Computed values

* TiNbAl2 (I-4m2), Ga substituting for Al (site 1 of 2), 1 in 18: r2SCAN density of electronic states g(E) within roughly 0.4 eV on either side of the Fermi level 0.603 states/eV per atom
* rhombohedral Co3CrTa2 (R-3m), Fe on the Co site, 1/12 substitution: SevenNet-l3i5 (machine-learned potential) energy of substitution 0.15 eV
* orthorhombic Cu2La2SrBaS6 (Amm2): r2SCAN median optical excitation energy 5.992 eV
* L10 CuAu(101) surface, film 11.1 angstroms in thickness: PBEsol surface formation energy 1.24 J m-2
* hexagonal Al3Ni2CoZr3(10-10) surface (P-62m), film 5.9 angstroms in thickness: r2SCAN work function Φ 3.53 eV
* NaCaIrH6 (F-43m), neutral H vacancy, 72-atom cell: N12 calculated largest eigenvalue gap in the neighborhood of the Fermi level 1.615 eV, calculated highest occupied to lowest unoccupied eigenvalue gap 0.000 eV
* tetragonal perovskite lead(II) titanate, Ga on the Pb site, doped with 25% gallium: LDA+U total magnetic moment per cell 0.985 Bohr magnetons, largest local magnetic moment (spin contribution) 0.495 Bohr magnetons
* AgOF, (010) thin film, ~10 Å thick, indexed on the ordered crystal's axes: HSE06 (remark: doubtful: the cell's symmetry or starting geometry may have kept it from a lower structure) calculated band gap Eg 0.74 eV
* monoclinic SnCoAc2O6 (C2/m), neutral O vacancy (5-fold site), 30 atoms per supercell: r2SCAN+rVV10 (remark: not the ground state) total magnetic moment per cell 9 Bohr magnetons, largest local magnetic moment (spin contribution) 2.598 Bohr magnetons
* AlGa2MgCa, (100) thin film, ca. 11 Å thick, outermost aluminum exchanged for germanium: PBEsol average nearest-neighbour interatomic distance 2.698 Å, separation of the outermost nuclei along the surface normal 9.059 Å, distance from a substituted site to the nearest host atom in the film 2.614 Å
* orthorhombic Ga6As5Sb (Pmm2), neutral interstitial Ga, 24-atom cell, chemical potentials of the pure elements: SCAN (remark: doubtful: it includes the strain energy of another functional's geometry) defect formation energy 2.52 eV
* cubic BiZnCu(110) surface (F-43m), film 6.6 angstroms in thickness: HSE06 (remark: doubtful: it includes the strain energy of another functional's geometry) surface formation energy 0.51 J m-2
* tetragonal ZrYGe(100) surface (P4/nmm), film 8.3 angstroms in thickness: PBEsol work function Φ 3.41 eV
* CsClF6 (R-3m): r2SCAN average volume per atom 17.5 Å³/atom
* hexagonal Al6Ba5 (P-6m2), neutral antisite Al on the Ba sublattice (14-fold site), 33-atom cell, Al-rich growth conditions: r2SCAN defect formation energy 1.26 eV
* BaSi4O9 (P-6c2), Pb substituting for Si (4-fold site), 1 in 8: SevenNet-0 (machine-learned potential) energy of substitution 7.17 eV
* BaRh2Sb (R-3m), (10-10) surface, 5.2 Å film: r2SCAN surface formation energy 0.86 J m-2
* monoclinic Ga2Se5 (C2/m), 2D sheet, 1-layer slab: PET-MAD-S 1.6+D3(BJ) (machine-learned potential) ΔEf -0.40 eV per atom
* rhombohedral ZnK3RbP2 (R3m): LDA calculated band gap Eg 0.62 eV
* LaTa2Ir2 (I4/mmm), Ni substituting for Ir, 10% Ni: HSEsol density of electronic states g(E) within roughly 0.4 eV on either side of the Fermi level 0.504 states/eV per atom
* tetragonal Al6TiSc (P4/mmm), neutral antisite Al on the Ti sublattice, 64 atoms per supercell: r2SCAN+D3(BJ)-ATM density of electronic states g(E) within roughly 0.4 eV on either side of the Fermi level 0.382 states/eV per atom
* TiLiSi2O6 pyroxene(110) surface, film 12.6 angstroms in thickness: r2SCAN+D3(BJ) largest local magnetic moment (spin contribution) 0.723 Bohr magnetons
* orthorhombic HfCuTlSe3 (Cmcm), Cd on the Tl site, doped with 25% cadmium: B3LYP (remark: doubtful) total magnetic moment per cell 0.500 Bohr magnetons, largest local magnetic moment (spin contribution) 0.135 Bohr magnetons
* tetragonal Zn4AgCa2Ge3 (P-4m2), neutral Ge vacancy (4-fold site), 30-atom cell, chemical potentials of the pure elements: LDA (remark: doubtful: it includes the strain energy of another functional's geometry) defect formation energy 2.15 eV
* rhombohedral InAuPdLa(11-20) surface (R3m), film 9.4 angstroms in thickness: HSE06 work function Φ 3.63 eV
* hexagonal Mn6YGe6 (P6/mmm): rVV10 density of electronic states g(E) within roughly 0.4 eV on either side of the Fermi level 0.581 states/eV per atom, spin polarization near the Fermi level 11.19 %, largest local magnetic moment (spin contribution) 2.038 Bohr magnetons; vs experiment: ordered moment 1.98 μB (for Mn, 2 K, neutron diffraction)
* hexagonal PbHgEu(10-10) surface (P63mc), film 12.9 angstroms in thickness: HSEsol (remark: doubtful: it includes the strain energy of another functional's geometry) surface formation energy 0.94 J m-2
* monoclinic Pd2Ti (C2/m): r2SCAN average volume per atom 15.2 Å³/atom
* tetragonal Ni5PdPtFe (P4/mmm), Zn on the Fe site, 1/4 substitution: GAM density of electronic states g(E) within roughly 0.4 eV on either side of the Fermi level 1.126 states/eV per atom, spin polarization near the Fermi level -64.47 %, total magnetic moment per cell 23.81 Bohr magnetons, largest local magnetic moment (spin contribution) 3.062 Bohr magnetons
* CaY2Ag6 (P6/mmm), (10-10) surface, 7.0 Å film: r2SCAN+SOC density of electronic states g(E) within roughly 0.2 eV on either side of the Fermi level 0.515 states/eV per atom
* WTaS2Se2, Br on the Se site (next to 1 Ta and 2 W) in a sheet, 1/12 substitution: HSE06 density of electronic states g(E) within roughly 0.4 eV on either side of the Fermi level 0.275 states/eV per atom
* tetragonal CoFeBaP2 (I-4m2), neutral antisite Co on the Fe sublattice, 25 atoms per supercell: HISS density of electronic states g(E) within roughly 0.4 eV on either side of the Fermi level 0.301 states/eV per atom